Simulation summary

Calculations on a (11-20) slab of A-type yttrium sesquioxide (space group P-3m1, #164) (thickness t = 7.3 Å) with revTPSS yield an ionization potential of 4.28 eV.
With optB88-vdW, we obtain for a two-dimensional structure of InGaSe$_{2}$ (space group P6$_{3}$mc, #186) (thickness of 3 layers) (remark: doubtful) an electron affinity (EA) of 5.10 eV.
Calculations on a neutral silicon-site vacancy (V$_{Si}$) (4-fold site) in cubic trisilicon tetranitride (28-atom supercell, N-rich conditions) with PBE+D3(BJ) (remark: doubtful: it includes the strain energy of another functional's geometry) yield a defect formation enthalpy ΔH$_{f}$ of 7.25 eV.
With DFT (r2SCAN), we obtain for spinel zinc rhodate (remark: doubtful: it includes the strain energy of another functional's geometry) a formation energy of -1.17 eV per atom.
Calculations on a sheet of BAs (space group P-6m2) (4 layers) with vdW-DF2 (remark: doubtful) yield an electron affinity (EA) of 4.48 eV.
With DFT (PBEsol), we obtain for a (11-20) slab of Cd$_{4}$ZnTe$_{5}$ (space group R3m, #160) (thickness t = 9.1 Å) a computed bandgap of 1.49 eV. Experimentally, bulk Cd4ZnTe5 (alloy, F-43m) has a band gap of 1.57 eV (300 K, optical transmission cut-on).
Calculations on a (100) slab of AlGaN$_{2}$ (space group Pca2$_{1}$, #29) (thickness t = 11.0 Å) with DFT (PBEsol) (remark: doubtful: it includes the strain energy of another functional's geometry) yield a surface formation energy of 2.01 J m-2.
With DFT (PBE), we obtain for a (110) slab of BC$_{2}$N (space group P222$_{1}$, #17) (thickness t = 10.2 Å) an electron affinity (EA) of 5.14 eV.
With PET-OMAD-S (machine-learned potential), we obtain for a (110) slab of chalcopyrite CGSe (space group I-42d, #122) (thickness t = 3.9 Å) a surface formation energy of 0.35 J m-2.
Calculations on neutral antisite zinc on the magnesium sublattice (Zn$_{Mg}$) in MgZnO$_{2}$ (space group R-3m, #166) (28-atom host supercell) with DFT (PBEsol) yield a mean outward NN displacement Δr around the defect of 0.025 angstrom and a largest host-atom relaxation distance of 0.025 angstrom.
Calculations on Pt$_{6}$Si$_{3}$Ge (space group C2/m, #12) with RPBE (remark: doubtful: it includes the strain energy of another functional's geometry) yield a formation energy of -0.55 eV per atom.
With DFT (PBE), we obtain for a (100) slab of t-zirconium(IV) oxide (thickness t = 7.2 Å) a surface formation energy of 0.87 J m-2. As measured, ZrO2 (tetragonal, P42/nmc) has a mean surface energy of 0.9 J/m² (nanostructure, surface enthalpy, nanocrystalline samples, area from XRD crystallite size, oxide melt solution calorimetry).
Calculations on the (0001) surface of Hf3Sb (space group P63/mmc) (5.1 Å film) with DFT (PBE) yield an average distance from each atom to its closest neighbor of 3.003 angstrom, a separation of the film's two opposite outermost atomic planes of 3.096 angstrom and a shortest nearest-neighbor distance of 2.958 angstrom.
Calculations on the (110) surface of SnSSe (space group Imma) (5.3 Å film) with DFT (PBEsol) yield an ionization potential of 5.68 eV.
With DFT (PBE), we obtain for a (010) slab of lanthanum orthotantalate (space group Cmc2$_{1}$, #36) (thickness t = 7.5 Å) an electron affinity (EA) of 3.06 eV.
Calculations on CoNiSnSi (space group P4mm, #99) with DFT (PBE) yield a formation energy of 0.02 eV per atom.